Calculated properties

formula & symmetry & method & result & expt. \\
\hline
Be & P63/mmc & OFR2 & a-axis length 2.269 Å; cell length c 3.572 Å & a = 2.29, c = 3.58 Å (hexagonal) \\
C15 CaAl2 & - & HSEsol & a-axis length 7.962 Å & a = 8.02 Å (C15 Laves) \\
hexagonal Co2Al5 & P63/mmc, hexagonal & HSE & a-axis length 7.586 Å; cell length c 7.519 Å & a = 7.656, c = 7.593 Å \\
orthorhombic ErSi & Cmcm, orthorhombic & r²SCAN+D4 & a-axis length 4.209 Å; b lattice parameter 10.375 Å; cell length c 3.787 Å & a = 4.19, b = 10.35, c = 3.78 Å (diffraction, on the paper's own axes) \\
monoclinic Ba6BiB3S12 & P21/c, monoclinic & optB86b-vdW & a-axis length 12.857 Å; b lattice parameter 21.061 Å; cell length c 8.318 Å; unit cell parameter beta 101.44 degrees & - \\
orthorhombic PbBiO2Cl & Cmcm, orthorhombic & r²SCAN+rVV10 & a-axis length 5.619 Å; b lattice parameter 12.311 Å; cell length c 5.569 Å & a = 5.627, b = 12.425, c = 5.575 Å (diffraction, on the paper's own axes) \\
LaAl & Cmcm & GGA-PBEsol & a-axis length 9.372 Å; b lattice parameter 7.688 Å; cell length c 5.653 Å & - \\
cryolite (Na3AlF6) & - & PBE+D3 & a-axis length 5.410 Å; b lattice parameter 5.631 Å; cell length c 9.469 Å; unit cell parameter beta 124.59 degrees & a = 5.392, b = 5.601, c = 7.756 Å (monoclinic alpha phase, powder, 5 K, P21/n setting, neutron diffraction, on the paper's own axes) \\
Heusler Mn2VGa & Fm-3m, cubic & HSE06+D3 & a-axis length 6.109 Å & a = 5.895 Å (polycrystal, 295 K, neutron diffraction) \\
Tl3VS4 & I-43m & r²SCAN0 & a-axis length 7.594 Å & a = 7.504 Å (diffraction) \\
V2C & Pbcn & LDA & a-axis length 4.468 Å; b lattice parameter 5.633 Å; cell length c 4.944 Å & a = 4.57, b = 5.742, c = 5.026 Å (diffraction, on the paper's own axes) \\
monoclinic K2CuGa3Se6 & C2/c, monoclinic & GGA-PBEsol & a-axis length 10.996 Å; b lattice parameter 11.013 Å; cell length c 20.739 Å & - \\
hexagonal La2O3 & - & r²SCAN0 & a-axis length 3.921 Å; cell length c 6.112 Å & a = 3.93, c = 6.139 Å (powder X-ray diffraction) \\
tetragonal CoSb2O6 & P42/mnm, tetragonal & r²SCAN+U & a-axis length 4.671 Å; cell length c 9.327 Å & a = 4.649, c = 9.276 Å (powder, neutron diffraction) \\
Heusler Ru2MnGa & Fm-3m & r²SCAN0 & a-axis length 5.977 Å & a = 5.992 Å (L21, 298 K) \\
rhombohedral Ca2N & R-3m, rhombohedral & BLYP & a-axis length 3.635 Å; cell length c 19.374 Å & a = 3.638 Å (anti-CdCl2 type) \\
klockmannite CuSe & P63/mmc, hexagonal & r²SCAN0 & a-axis length 3.996 Å; cell length c 17.292 Å & a = 3.94, c = 17.26 Å (hexagonal) \\
AgTaO3 & R3c & r²SCAN0 & a-axis length 5.506 Å; cell length c 13.679 Å & a = 5.528, c = 13.716 Å (trigonal) \\
perovskite YTiO3 & - & MS2 & a-axis length 5.707 Å; b lattice parameter 7.589 Å; cell length c 5.309 Å & a = 5.679 Å (293 K, diffraction, on the paper's own axes) \\
FeSiO3 & Pbca & r²SCAN+rVV10 & a-axis length 5.204 Å; b lattice parameter 18.500 Å; cell length c 8.947 Å & a = 5.239, b = 18.417, c = 9.073 Å (diffraction, on the paper's own axes) \\
cubic SrB6 & Pm-3m, cubic & RPBE & a-axis length 4.228 Å & a = 4.19 Å (cubic hexaboride) \\
L12 LuPt3 & - & vdW-DF2 & a-axis length 4.220 Å & a = 4.027 Å (X-ray powder diffraction) \\
c-Zr3N4 & I-43d & BLYP & a-axis length 6.916 Å & a = 6.74 Å (powder) \\
zinc-blende AlAs & F-43m, cubic & B3LYP & a-axis length 5.736 Å & a = 5.661 Å (zincblende, 298 K) \\
α-SnO & - & r²SCAN+rVV10 & a-axis length 3.794 Å; cell length c 4.767 Å & a = 3.796 Å (litharge type (B10)) \\
triclinic Ce6Si4S17 & P-1, triclinic & r²SCAN & a-axis length 9.004 Å; b lattice parameter 10.058 Å; cell length c 14.372 Å; unit-cell parameter α 82.14 degrees; unit cell parameter beta 86.82 degrees; unit cell angle ∠(a, b) 89.30 degrees & - \\
orthorhombic RbCuZrS3 & Cmcm, orthorhombic & r²SCAN+D4 & a-axis length 3.753 Å; b lattice parameter 14.617 Å; cell length c 9.804 Å & a = 3.76 Å (single crystal, 293 K, single-crystal X-ray diffraction, on the paper's own axes) \\
rhombohedral LiNO3 & R-3c, rhombohedral & r²SCAN0 & a-axis length 4.638 Å; cell length c 14.931 Å & a = 4.68, c = 15.23 Å (G0_1 type) \\
Pb & Fm-3m & HSEsol & a-axis length 4.915 Å & a = 4.95 Å (fcc (A1), 293 K, 99.99% purity, X-ray diffraction) \\
Lu5In3 & P63/mcm & HSE & a-axis length 8.885 Å; cell length c 6.436 Å & - \\
PrAlO3 & R-3c & GGA-PBEsol & a-axis length 5.345 Å; cell length c 12.944 Å & a = 5.35, c = 13.047 Å (diffraction) \\
monoclinic BeAl6O10 & P21/c, monoclinic & revPBE+D3 & a-axis length 8.945 Å; b lattice parameter 13.855 Å; cell length c 9.575 Å; unit cell parameter beta 90.03 degrees & - \\